Simulation summary

Within HSE (33% exact exchange) with PBEsol spin-orbit shift, GaSb doped to 10^19.6 cm⁻³ with zinc and grown at 600 °C with the anion chemical potential a fraction 0.5 of the way from the anion-poor to the anion-rich limit is found to have an acceptor level EA of 0.0106 eV.
Within DFT (r2SCAN), LaGdCu4 (space group P6/mmm) is found to have an E_f of -0.20 eV/atom.
Within DFT (PBE), Ag with 0.12% Sb, 80 nm grains and Σ5(100) twist boundaries is found to have an energy change on segregation of -0.0260 eV.
Within DFT (r2SCAN), K2Cu10S7 (space group C2) is found to have a magnetic moment per atom of 0.00 μB/atom.
Within r²SCAN+rVV10, yttrium orthoaluminate perovskite is found to have a ρ_calc of 5.39 g/cm^3, a decomposition energy ΔEd (compound minus competing phases) of -18 meV atom⁻¹ and an atomization energy per atom of 7.04 eV/atom. Experiment gives YAlO3 (Pnma) a density of 5.37 g/cm³ (298 K, Ce-activated).
Within DFT (PBE), the (102) surface of BaIr2Ga2 (space group P4/nmm) is found to have an electron work function of 3.56 eV.
Within DFT (r2SCAN), monoclinic CuYSe2 (space group #14) is found to have a magnetic moment per atom of 0.00 μB/atom.
silicon–germanium containing 5% germanium and 10^20.3 boron atoms/cm³, annealed at 300 °C following growth at 650 °C in a hydrogen ambient of 10^−1 bar was studied in VASP (PBEsol), where its log₁₀(p/cm⁻³) equals 20.30 and its chemical potential excess over saturation equals 0.388 eV.
Within DFT (r2SCAN), orthorhombic HgBa2O2Cl2 (space group #64) is found to have a magnetic moment per atom of 0.00 μB/atom.
CaLa2S3F2 (space group I4/mmm) was studied in DFT (r2SCAN), where its magnetic moment per atom equals 0.00 μB/atom.
orthorhombic lithium metasilicate (Li2SiO3) (space group #36) was studied in DFT (PBEsol), where its ρ_calc equals 2.54 g/cm^3. When Li2SiO3 (Cmc21) is measured, the density is 2.48 g/cm³.
H|Si5|H at +1.5% strain with 16×10¹² electrons per cm² was studied in VASP (PBE, rigid bands), where its ΔEg (Stark) equals -53 meV.
Within r²SCAN+rVV10 (on a learned potential's structures, which DFT didn't relax again where its forces were small, with any size correction from that potential's own relaxations), orthorhombic perovskite cesium lead chloride (ion: Cl, by: vacancy, directions: 3) is found to have an activation barrier for chlorine vacancy migration in three dimensions of 0.26 eV.
Within r²SCAN+rVV10, the (0 1 1) surface of orthorhombic thorium ditelluride (ThTe2) (space group #62) is found to have a specific surface energy of 0.59 J/m^2.
AcAl2 (space group P6/mmm) was studied in DFT (r2SCAN), where its magnetic moment per atom equals 0.00 μB/atom.
Within PBEsol ΔSCF, scaled to measurement, β-SrBr2 (space group Fm-3m) is found to have an energy of the first 4f→5d absorption band of Ce³⁺ of 3.63 eV and an emission energy Eem of the 5d → 4f transition of Ce³⁺ of 3.51 eV.
Within r²SCAN+rVV10, the (0 1 0) monoclinic BiTlCl6 surface (space group #12) is found to have a semilocal ionization energy of 7.77 eV and a CBM depth below vacuum (semi-local functional) of 6.06 eV.
4H-SiC with aluminum and tin doping concentrations of 10^20.5 and 10^17.2 cm^-3, respectively, grown at 1950 °C, an anion share of 1 and a hydrogen pressure of 10^−1 bar was studied in VASP (PBEsol with hybrid band edges) (remark: hydrogen from H2 or its compound with the anion, whichever gives it the lower chemical potential), where its log₁₀(p/cm⁻³) equals 18.05 and its chemical potential excess over saturation equals 0.329 eV.
Within RPBE, the (0 0 1) tetragonal NiThBC surface (space group #129) is found to have an Ead of N using RPBE of -0.88 eV.
Within r²SCAN+rVV10, Yb4Sb2O (space group I4/mmm) is found to have a V/N of 24.2 A^3/atom.
the 4H polytype of SiC containing 10^20.5 B dopant atoms/cm³ after growth at 2200 °C in a 10^−1 bar hydrogen ambient with anion share 0.9 was studied in our DFT code (r²SCAN) (remark: hydrogen from H2 or its compound with the anion, whichever gives it the lower chemical potential), where its log₁₀(p/cm⁻³) equals 20.36, its acceptor level EA equals 0.165 eV and its chemical potential excess over saturation equals 0.579 eV.
Within DFT (r2SCAN), orthorhombic Bi2PtNi (space group #51) is found to have a ρ_calc of 13.14 g/cm^3, a decomposition energy ΔEd (compound minus competing phases) of 100 meV atom⁻¹, an atomization energy per atom of 3.83 eV/atom and a total DOS at the Fermi energy of 0.52 per eV per atom.
Within DFT (r2SCAN), tetragonal CdK2I2F2 (space group #139) is found to have an electron DOS mass of 0.46 mₑ, a lightest principal electron mass of 0.34 mₑ, an effective electron mass mn* in the direction of largest mass of 0.56 mₑ, a splitting between the lowest and next conduction bands at the conduction band minimum of 3.23 eV, a DOS effective mass md* for holes of 4.70 mₑ and a hole effective mass in the lightest direction of 1.72 mₑ.
Within r²SCAN+rVV10, cubic AlLiSi (space group #216) is found to have a ρ_calc of 2.00 g/cm^3, a decomposition energy ΔEd (compound minus competing phases) of -96 meV atom⁻¹ and an atomization energy per atom of 3.64 eV/atom.